{"compound": "tellurium disulfide", "space_group": "C2, monoclinic", "method": "HSE06+D3", "volume [Å³ per atom]": 30}
{"compound": "titanium monosilicide", "system": "(010)-oriented slab, about 8 Å thick, with Hf for the outermost Ti", "method": "LDA", "density of states within about 0.2 eV of the Fermi level [states/eV per atom]": 0.722}
{"compound": "PtPd5GeSi2", "space_group": "Amm2", "method": "SevenNet-l3i5 (machine-learned potential)", "lowest optical phonon at the zone centre (negative if imaginary) [cm⁻¹]": 44.61}
{"compound": "Y₂Zr₂N₃", "space_group": "P1̄, triclinic", "system": "neutral Zr(Y), 35-atom cell, from the pure elements", "method": "HSE06", "remark": "doubtful: it includes the strain energy of another functional's geometry", "formation energy [eV]": 0.0}
{"compound": "AuBi2Sb", "space_group": "R-3m", "method": "optB86b-vdW", "density of states within about 0.4 eV of the Fermi level [states/eV per atom]": 0.470}
{"compound": "Mg₄AuZn₃", "space_group": "R3̄m, rhombohedral", "system": "(101̄0) slab, 6.6 Å film", "method": "HSE03", "density of states within about 0.2 eV of the Fermi level [states/eV per atom]": 0.362}
{"compound": "La₄BiAs₂Te", "space_group": "P2/m, monoclinic", "system": "neutral V(Bi), 32-atom cell", "method": "r2SCAN", "mean outward shift of the defect site's first shell of neighbours [Å]": 0.027, "largest shift of a host atom [Å]": 0.058}
{"compound": "LaIr₂Al₃", "space_group": "P6/mmm, hexagonal", "method": "HSEsol", "density of states within about 0.4 eV of the Fermi level [states/eV per atom]": 0.369}
{"compound": "copper zinc germanium selenide", "space_group": "Fmm2, orthorhombic", "method": "PET-OMat-S (machine-learned potential)", "volume [Å³ per atom]": 23, "experimental value": "Cu2ZnGeSe4 (I-42m): volume 21.73 Å³/atom (diffraction)"}
{"compound": "BaSiP2O8", "space_group": "C2/m", "system": "Mo substituting for Si, 1 in 4", "method": "r2SCAN", "substitution energy [eV]": 3.3}
{"compound": "MgCu2SiSe3Te", "space_group": "Cm", "method": "LDA", "mean electron effective mass [electron masses]": 0.09}
{"compound": "Mo₂Ru₄CuAl", "space_group": "R3̄m, rhombohedral", "system": "(112̄0) slab, 6.4 Å film", "method": "r2SCAN", "work function [eV]": 4.8}